First-principles data

We ran LDA on YPd2Zn3 in P6/mmm and found that its theoretical band gap is 0.00 eV.

We ran HSE12s on NbTa5Mo6 in Immm (+5.4% [001]/[010] shear strain) and found that its theoretical band gap is 0.00 eV.

When BAl3Sb2As2 in Cmm2 is calculated with HSE12s, the theoretical band gap is 0.40 eV.

We ran DSH on GeI2 in P63mc and found that its theoretical band gap is 2.78 eV. Experiment gives GeI2 (P-3m1) a band gap of 2.59 eV (optical measurement).

When In2Hf2O7 in C2/m (using the Ga2Hf2O7 cell parameters) is calculated with evGW0@PBEsol, the theoretical band gap is 3.16 eV.

We ran PBEsol on rhombohedral KNbO3 (-4.5% (11-20) biaxial strain) and found that its theoretical band gap is 2.02 eV.

We ran PBEsol on PtFe6Ni7 in P4/mmm (4.5 GPa) and found that its theoretical band gap is 0.00 eV.

When SiO2 in C2/m is calculated with HSE06, the theoretical band gap is 7.83 eV. Experiment gives SiO2 (phase not stated) a band gap of 9.0 eV (indirect).

When Nb3Si2 in P4/mbm (+1.6% (100) biaxial strain) is calculated with PBEsol+SOC, the theoretical band gap is 0.00 eV.

When AgCuHgGeSe4 in Ama2 is calculated with PBEsol, the theoretical band gap is 0.00 eV.

We ran r2SCAN on La4SnTe4 in C2/m (remark: doubtful: the gap is so narrow that the bands may be crossed or inverted) and found that its theoretical band gap is 0.14 eV.

When RuCu3Al3 in R3m (uniaxial strain ∥ [11-20]: +2%) is calculated with PBEsol, the theoretical band gap is 0.00 eV.

When NbWCN in P3m1 (12 GPa) is calculated with LDA, the theoretical band gap is 0.00 eV.

We ran PBEsol on Ruddlesden-Popper Sr2TiO4 in I4/mmm and found that its theoretical band gap is 2.00 eV. As measured, Sr2TiO4 (I4/mmm) has a band gap of 3.52 eV (powder, 295 K, diffuse reflectance).

We ran r2SCAN on Mg4CuGa in I422 (+0.8% (110) biaxial strain) and found that its theoretical band gap is 0.00 eV.

When RbKCu4Cl4I2 in Pm (+4.5% (100) biaxial strain) is calculated with r2SCAN, the theoretical band gap is 2.39 eV.

We ran r2SCAN on Mg2Zn3Se3Te2 in R3m and found that its theoretical band gap is 0.98 eV.

We ran HSE06 on Cu2ZnGeTe4 in Ama2 (uniaxial strain ∥ [010]: +1.5%) and found that its theoretical band gap is 0.31 eV.

When ScBi2SeS3Cl in Cm is calculated with HSE06, the theoretical band gap is 2.54 eV.

When rock-salt YP is calculated with HSE06, the theoretical band gap is 0.00 eV. In the lab, it shows a band gap of 1.0 eV.

We ran QSGW on In3AlP2As2 in Cmm2 and found that its theoretical band gap is 1.66 eV.

We ran PBEsol on Fr2NaLiSe2 in P-4m2 (using the Fr2NaLiTe2 cell parameters) and found that its theoretical band gap is 1.40 eV.

When C14H24N2NiO15P4 in C2/c (1 GPa) is calculated with HSE06, the theoretical band gap is 4.06 eV.

When 3R-Lu2CCl2 (uniaxial strain ∥ [1-100]: +1%) is calculated with HSE06+D3(BJ), the theoretical band gap is 1.71 eV.

We ran revPBE0 on C6H5N3OTe in P21 (6 GPa) and found that its theoretical band gap is 2.93 eV.

We ran PBEsol+DMFT on Co in P4132 and found that its theoretical band gap is 0.00 eV. Measurements on Co (P63/mmc) find a band gap of 0 eV (a metal, no gap).

When Sr2SiTeSe3 in P21/m is calculated with PBEsol, the theoretical band gap is 1.42 eV.

When Mg3Y3PtCu2 in P-62m is calculated with HSE06, the theoretical band gap is 0.00 eV.

When CuMoO4-III in P-1 (-1% biaxial strain in the (001) plane) is calculated with r2SCAN, the theoretical band gap is 0.62 eV.

We ran PBEsol on RuAsS in P21 (on the lattice of RuAsSe) and found that its theoretical band gap is 0.87 eV. Experiment gives unstrained RuAsS (arsenopyrite type, P21/c) an optical gap of 1.2 eV (298 K, approximate, diffuse reflectance).

When Ag5Se2Cl in C2/m (+1.6% (001) biaxial strain) is calculated with r2SCAN0, the theoretical band gap is 2.40 eV.

We ran DD-r2SCANH on Sr2SeI2 in P-3m1 (using the Sr2TeI2 cell parameters) and found that its theoretical band gap is 4.92 eV.